Simulation summary

compound; space group; system; theory; remark; atomic volume [Å³ per atom]; experiment
ordered Ga₀.₅Al₀.₅N; R3m, rhombohedral; +1.5% strain applied along the [112̄0] axis; PBEsol; -; 11; -
TaSnS₂Se₂; P3m1, trigonal; -2.4% (0001) biaxial strain; PBE+D3(BJ); -; 21; -
SrZn₂As₂; P3̄m1, trigonal; -; PBEsol; -; 22; -
ordered Sn₀.₅Si₀.₅C; P3m1, trigonal; -; RPBE+D3; -; 13; -
ZnS; P63/mmc; -; PBE; -; 17; ZnS (16-layer polytype, P63mc): volume 19.78 Å³/atom (diffraction)
ZnSn₃O₄; I4mm, tetragonal; -2% strain applied along the [001] axis; PBE+D3(BJ); -; 17; -
hexagonal WSi₂; P6₂22, hexagonal; +0.8% (0001) biaxial strain; PW91; -; 14; unstrained WSi2 (I4/mmm): volume 13.48 Å³/atom (diffraction)
ZrCl₃; P6₃/mcm, hexagonal; -0.75% strain applied along the [11̄00] axis; LDA; -; 24; unstrained ZrCl3 (C2/m): volume 40.84 Å³/atom (diffraction)
SnSi₃C₂Ge₂; R3m, rhombohedral; -; GFN1-xTB (tight binding); -; 17; -
ordered HgS₀.₅Te₀.₅; P3m1, trigonal; -; PBEsol; -; 30; -
ErNbO₄; I4̄m2, tetragonal; +2% (001) biaxial strain; SevenNet-l3i5 (machine-learned potential); -; 15; -
Hf4ZrN5; I4/mmm; -; r²SCAN; -; 12; -
ThIn4C4; I4/m; -; r²SCAN; -; 16; -
Sn3Si5; R3m; +2% biaxial strain in the (0001) plane; PBE; -; 27; -
V3WC4; Pm-3m; -; GFN1-xTB (tight binding); -; 9; -
CoSO4; Cmcm; -2.4% biaxial strain in the (100) plane; SevenNet-0 (machine-learned potential); -; 11; unstrained CoSO4 (Pnma): volume 11.45 Å³/atom (diffraction)
BaSrRuO₄; I4mm, tetragonal; +1% (001) biaxial strain; PBE; -; 15; -
FeMn2Ni; P2/m; -; PBEsol; doubtful; 11; -
Hf2SSe2Te; P3m1; at 1 GPa; PBE+D3(BJ); -; 24; -
CuScCr₂Se₆; R3, rhombohedral; -; SevenNet-0 (machine-learned potential); -; 21; -
HfNi₂Si₂; I4/mmm, tetragonal; P = 3 GPa; PBE; -; 13; -
vacancy-ordered double perovskite Rb2HfCl6; Fm-3m; -; PBEsol; -; 28; -
h-GaTe; -; -; LDA; -; 29; GaTe (C2/m): volume 29.94 Å³/atom (diffraction)
AlGa3O6; R3; -1.5% biaxial strain in the (0001) plane; PBE; -; 10; -